First-principles data

| formula | symmetry | case | lab value | method | remark | result |
|---|---|---|---|---|---|---|
| Al3CeIn5Pd2 | Cm | (100) plane strained biaxially by +1.5% | - | DFT (PBEsol) | - | average volume per atom 20.9 Å³/atom |
| Mo5Co3Ni2 | Cm | at 10 GPa | - | r2SCAN meta-GGA | - | length of lattice vector a 9.822 Å; b lattice parameter 2.574 Å; cell parameter along the c axis 9.866 Å; ρ 10.34 g/cm3; average distance from each atom to its closest neighbor 2.471 Å; average distance from the Co site to its 12 nearest neighbors 2.577 Å |
| TlSnSbBr6 | P312 | - | - | DFT (PBEsol) | - | average volume per atom 36.7 Å³/atom |
| Ga2GeO6Si | P31m | at 6 gigapascals | - | DSH | - | calculated E_gap 6.49 eV |
| Al4Ti3O12 | R-3 | - | - | MACE-MPA-0 (machine-learned potential) | - | average volume per atom 9.6 Å³/atom |
| Ag2CdGeSSe3 | P1 | - | - | r2SCAN meta-GGA | - | harmonic mean of the directional hole effective masses 0.245 m0; energy relative to the Cm ordering 1.112 meV/atom |
| BrCdCl2Rb | P4/mmm | uniaxially strained by -1% along [001] | - | HSE06 hybrid DFT | - | calculated direct band gap 3.263 eV; harmonic mean of the directional hole effective masses 0.532 m0; energy relative to the unstrained structure 0.280 meV/atom; σ (uniaxial, tension positive) -0.480 GPa |
| As2Hf3Sb2Zr | P-3m1 | P-3m1 ordered phase, 20% dissimilar pairs | - | PET-MAD-S 1.6 (machine-learned potential) | - | average volume per atom 21.8 Å³/atom |
| ZrTe | P-6m2 | +2.4% uniaxial strain along [11-20], other dimensions held | - | HSE06 hybrid DFT | - | calculated E_gap 0.00 eV |
| GeMn4SiV2 | P4/mmm | - | - | HSE06 hybrid DFT | without LO-TO splitting | highest-frequency Γ mode without LO–TO splitting 386 cm⁻¹ |
| O2SrZn | P4/mmm | - | O2SrZn (Pnma): band gap 3.95 eV (nanostructure, optical absorption edge) | HSE06 hybrid DFT | doubtful | calculated direct band gap 0.952 eV |
| AlFePt | P63/mmc | - | - | PBEsol+DMFT | - | maximum dynamically screened moment of a d shell in the paramagnetic state 2.448 μ_B; largest unscreened (instantaneous) d-shell local moment 2.686 μ_B |
| C14H12F4Br2N2 | P21/c | - | - | GW (G0W0 from r2SCAN) | - | calculated direct band gap 6.126 eV |
| Ag2GeSSe3Zn | Cm | - | - | PET-OMAD-S+D3(BJ) (machine-learned potential) | - | heat of formation -0.24 eV atom⁻¹ |
| L1₂-ordered AgPt3 | - | uniaxially strained by +1% along [110] | unstrained AgPt3 (Pm-3m): volume 14.83 Å³/atom (diffraction) | PET-OMAD-S (machine-learned potential) | - | average volume per atom 15.3 Å³/atom |
| hcp Mg | P63/mmc | (0001) plane strained biaxially by +1% | - | DFT (PBEsol) | doubtful | density of states within about 0.2 eV of the Fermi energy 0.383 states/eV per atom |